Calculated properties

Task: estimate the GFN1-xTB (tight binding) result for InAlP2 (space group P-4m2, #115) (+2.4% equibiaxial strain in (100)).
Answer: volume 24.5 Å³/atom

Q: What does GGA-PBEsol give for Zr3HfN4 (space group Cmmm, #65)?
A: The volume is 11.7 Å³/atom.

Q: What does GGA-PBE give for O3-NaRhO2?
A: The volume is 11.2 Å³/atom.
In experiments on NaRhO2 (R-3m), the volume is 10.75 Å³/atom (diffraction).

Q: What does PET-MAD-S 1.6 (machine-learned potential) give for fluorite calcium fluoride (+1.5% strain applied along the [001] axis)?
A: The volume is 13.6 Å³/atom.
In experiments on unstrained CaF2 (Fm-3m), the volume is 13.50 Å³/atom (100 K, diffraction).

Task: estimate the PET-OMat-S (machine-learned potential) result for Al (aluminum).
Answer: volume 16.4 Å³/atom
Experiment gives it a volume of 16.60 Å³/atom (diffraction).

Q: What does GGA-PBEsol give for CaZn2Sb2 (space group P-3m1, #164) (+2% equibiaxial strain in (0001))?
A: The volume is 25.4 Å³/atom.
In the lab, unstrained CaZn2Sb2 (P-3m1) shows a volume of 25.50 Å³/atom (diffraction).

Task: estimate the r²SCAN result for D022 VAl3 (space group I4/mmm).
Answer: volume 14.4 Å³/atom

Task: estimate the Stillinger-Weber (force field) result for zinc-blende cadmium selenide (space group F-43m, #216) (+2.4% equibiaxial strain in (111)).
Answer: volume 28.6 Å³/atom
As measured, unstrained CdSe (P63mc) has a volume of 28.05 Å³/atom (diffraction).

Q: What does PET-MAD-S 1.6+D3(BJ) (machine-learned potential) give for Al4SbP3 (space group P-43m, #215)?
A: The volume is 22.3 Å³/atom.

Q: What does PET-MAD-S 1.6 (machine-learned potential) give for cubic strontium chloride (-0.5% equibiaxial strain in (110))?
A: The volume is 28.3 Å³/atom.
Experiment gives unstrained SrCl2 (Fm-3m) a volume of 28.23 Å³/atom (diffraction).

Task: estimate the Stillinger-Weber (force field) result for greenockite (cadmium sulphide) (pressurized to 6 GPa).
Answer: volume 22.8 Å³/atom
In experiments on CdS (P63mc) at ambient pressure, the volume is 25.12 Å³/atom (diffraction).

Task: estimate the PET-MAD-S 1.6+D3(BJ) (machine-learned potential) result for hexagonal InGaO3 (space group P6_3/mmc, #194) (pressurized to 9 GPa).
Answer: volume 10.9 Å³/atom
Experiment gives InGaO3 (P63/mmc) at ambient pressure a volume of 11.42 Å³/atom (diffraction).

Q: What does r2SCAN+rVV10 give for In (space group I4/mmm) (at 4 GPa)?
A: The volume is 24.0 Å³/atom.
When In (I4/mmm) at ambient pressure is measured, the volume is 26.02 Å³/atom (diffraction).

Task: estimate the r²SCAN result for fcc Ca (space group Fm-3m).
Answer: volume 43.1 Å³/atom
In experiments on it, the volume is 43.63 Å³/atom (299 K, diffraction).

Task: estimate the Vashishta (force field) result for InP (indium phosphide) (+1.5% strain applied along the [001] axis).
Answer: volume 25.4 Å³/atom
In the lab, unstrained InP (F-43m) shows a volume of 25.03 Å³/atom (diffraction).

Task: estimate the vdW-DF-cx result for A15 Ta3Sb.
Answer: volume 18.2 Å³/atom
Experiment gives Ta3Sb (Pm-3n) a volume of 18.24 Å³/atom (diffraction).

Q: What does PET-MAD-S 1.6 (machine-learned potential) give for rutile tin dioxide (pressurized to 4 GPa)?
A: The volume is 11.9 Å³/atom.
In experiments on SnO2 (P42/mnm) at ambient pressure, the volume is 11.97 Å³/atom (diffraction).

Q: What does r²SCAN give for VP2 (vanadium diphosphide) (space group P6/mmm, #191)?
A: The volume is 12.9 Å³/atom.

Q: What does GGA-PBE give for 4H-ZnS (space group P63mc) (started as P63mc)?
A: The volume is 20.2 Å³/atom.
When it is measured, the volume is 19.81 Å³/atom (4-layer polytype, diffraction).

Q: What does revPBE+D3(BJ) give for hexagonal close-packed zinc?
A: The volume is 14.0 Å³/atom.
As measured, Zn (P63/mmc) has a volume of 15.21 Å³/atom (diffraction).

Q: What does GGA-PBEsol give for NbSiC (space group P4/nmm, #129)?
A: The volume is 11.8 Å³/atom.

Task: estimate the MACE-MPA-0 (machine-learned potential) result for Ti2CAs (space group R-3m, #166).
Answer: volume 13.3 Å³/atom

Q: What does GGA-PBE give for Ta2NbCN2 (space group P3m1, #156)?
A: The volume is 11.1 Å³/atom.

Task: estimate the DFT-LDA result for Sr2NBr (strontium nitride bromide) (space group R-3m, #166).
Answer: volume 23.0 Å³/atom
In experiments on it, the volume is 24.37 Å³/atom (diffraction).